Calculated properties

K2Ce(PO4)2 (I41/amd); MS2; lattice constant a: 6.852 Å; c lattice constant: 17.691 Å [expt.: a = 7.032, c = 16.68 Å (diffraction)]
triclinic CuWO4; r2SCAN; lattice constant a: 4.720 Å; b lattice parameter: 4.874 Å; c lattice constant: 5.874 Å; interaxial angle alpha: 87.78 degrees; lattice angle β: 82.03 degrees; lattice angle γ: 86.96 degrees [expt.: a = 4.71, b = 5.845, c = 4.888 Å (on the paper's own axes)]